Calculated properties

| Crystal | Space group | System | Functional | Remark | Result | measured |
|---|---|---|---|---|---|---|
| MgBeSi$_{2}$P$_{4}$ | I$\bar{4}$, No. 82 | - | PET-OMAD-S (machine-learned potential) | - | shear modulus (Hill average) 43.62 GPa; Young's modulus (Hill average) 111.6 GPa; elastic constant C11 124.1 GPa; elastic constant C12 63.00 GPa; elastic constant C13 64.68 GPa; elastic constant C33 126.1 GPa | - |
| Cu$_{10}$SnGe | C2/m, No. 12 | at 3 GPa | r²SCAN | - | lowest optical phonon at the zone centre (negative if imaginary) 65.65 cm⁻¹ | - |
| Sn$_{3}$SiGe$_{4}$ | Cm, No. 8 | - | PET-OMat-S (machine-learned potential) | - | volume 28.1 Å³/atom | - |
| CdHg$_{2}$ZnS$_{4}$ | Cm, No. 8 | -0.5% uniaxial strain along [100] | evGW@r2SCAN | - | calculated smallest direct gap 1.389 eV | - |
| Sr$_{2}$AsI | R$\bar{3}$m, No. 166 | +3% uniaxial strain along [1-100], other dimensions held | r²SCAN | without LO-TO splitting | highest zone-center phonon frequency 151 cm-1 | - |
| Zr8AsP3 | I4mm | - | LDA | - | density of states within about 0.4 eV of the Fermi level 0.604 states/eV per atom | - |
| YInSbAsO$_{8}$ | I$\bar{4}$m2, No. 119 | - | AM05 | doubtful | hole mass (harmonic mean over directions) 3.061 m_e | - |
| CaZn$_{2}$SO$_{6}$ | R$\bar{3}$, No. 148 | - | GAM | doubtful: it includes the strain energy of another functional's geometry | formation energy -1.23 eV/atom | - |
| AuIn | P$\bar{1}$, No. 2 | - | PBEsol | - | density of states within about 0.2 eV of the Fermi level 0.287 states/eV per atom; mean Fermi velocity 11.25 10⁵ m/s; Drude plasma energy (mean over directions) 7.399 eV; resistivity times mean free path, ρλ (mean over directions) 11.29 10⁻¹⁶ Ω m² | - |
| MoMnAl | I4mm | - | HSE06 | - | volume 13.2 Å³/atom | - |
| Au$_{3}$VTe$_{4}$ | P$\bar{4}$3m, No. 215 | - | rev-vdW-DF2 | - | volume 30.7 Å³/atom | - |
| Pb4S3Se | Pmmm | - | r²SCAN | - | volume 27.4 Å³/atom | - |
| Pt$_{2}$CuIn | P4/mmm, No. 123 | - | r²SCAN | - | density 15.31 g/cm³; mean distance to the nearest neighbour 2.766 Å; lattice constant a 4.040 Å; lattice constant c 3.779 Å; mean distance from the Cu site to its 12 nearest neighbours 2.796 Å | - |
| In$_{4}$AuSb$_{5}$ | Imm2, No. 44 | - | HSE06 | - | density of states within about 0.4 eV of the Fermi level 0.341 states/eV per atom | - |
| TaB | Cmcm, No. 63 | - | LDA | - | density of states within about 0.2 eV of the Fermi level 0.209 states/eV per atom; mean Fermi velocity 6.732 10⁵ m/s | - |
| ScTiAg$_{4}$ | P4/mmm, No. 123 | - | PET-OMat-S (machine-learned potential) | - | volume 18.1 Å³/atom | - |
| MgVI$_{4}$ | R$\bar{3}$m, No. 166 | +1.2% uniaxial strain along [11-20] | rVV10 | - | largest spin moment on one atom 2.783 μB; energy relative to the unstrained cell 0.678 meV/atom; uniaxial stress, positive in tension 0.536 GPa | - |
| rock-salt YSb | - | - | r²SCAN | - | bulk modulus 64 GPa | bulk modulus 66 GPa (NaCl type) |
| Ti$_{5}$MoAl$_{2}$C$_{4}$ | P$\bar{3}$m1, No. 164 | - | MACE-MPA-0 (machine-learned potential) | without LO-TO splitting | highest zone-center phonon frequency 657 cm-1 | - |
| Al$_{5}$N$_{2}$PAs$_{2}$ | R3m, No. 160 | at 4 GPa | PBEsol | - | lowest optical phonon at the zone centre (negative if imaginary) 45.65 cm⁻¹ | - |
| Rb$_{2}$NaLiTe$_{2}$ | P$\bar{4}$m2, No. 115 | - | GW (G₀W₀@HSE06) | - | calculated smallest direct gap 3.979 eV | - |
| TiVC | R$\bar{3}$m, No. 166 | - | r²SCAN | - | density 5.111 g/cm³; mean distance to the nearest neighbour 2.042 Å; lattice constant a 2.997 Å; lattice constant c 27.78 Å; mean distance from the V site to its 3 nearest neighbours 2.015 Å | - |
| CdZnAlIn$_{3}$O$_{8}$ | R3m, No. 160 | - | SevenNet-l3i5 (machine-learned potential) | - | highest zone-centre vibration of the computed cell 636.9 cm⁻¹ | - |
| AlNbO$_{4}$ | Pnc2, No. 30 | - | r²SCAN | - | calculated smallest direct gap 3.759 eV | - |
| PtCdAg$_{2}$ | P$\bar{6}$m2, No. 187 | - | SOGGA | - | density of states within about 0.2 eV of the Fermi level 0.365 states/eV per atom; mean Fermi velocity 8.709 10⁵ m/s; Drude plasma energy (mean over directions) 6.743 eV; Drude plasma energy (in the basal plane) 7.330 eV; Drude plasma energy (along c) 5.380 eV; resistivity times mean free path, ρλ (mean over directions) 9.929 10⁻¹⁶ Ω m² | - |
| InAlAsSb | P-4m2 | - | HLE17 | - | calculated band gap 0.42 eV | - |
| CuHf2P3 | P-4m2 | - | WC | - | density of states within about 0.2 eV of the Fermi level 0.343 states/eV per atom | - |
| CaSr$_{3}$S$_{4}$ | P4/mmm, No. 123 | - | PET-OMat-S (machine-learned potential) | - | elastic constant C44 27.43 GPa; Poisson's ratio (Hill average) 0.227; longitudinal speed of sound in a polycrystal 5.323 km/s; transverse speed of sound in a polycrystal 3.163 km/s; elastic Debye temperature 348.4 K | - |
| TiO$_{2}$ | C2/m, No. 12 | on the lattice of ZrO2 | r2SCAN+rVV10+SOC | - | calculated band gap 2.26 eV | unstrained TiO2 (phase not stated): band gap 3.0 eV (bulk) |
| Mo | Im$\bar{3}$m, No. 229 | - | vdW-DF-cx | - | volume 15.4 Å³/atom | volume 15.57 Å³/atom (diffraction) |
| CdHg$_{5}$S$_{2}$Se$_{4}$ | P1, No. 1 | -0.5% biaxial strain in the (001) plane | CAM-B3LYP | - | calculated smallest direct gap 2.469 eV | - |
| VPt$_{2}$Ag | P4/mmm, No. 123 | - | PET-OMat-S (machine-learned potential) | without LO-TO splitting | highest zone-center phonon frequency 274 cm-1 | - |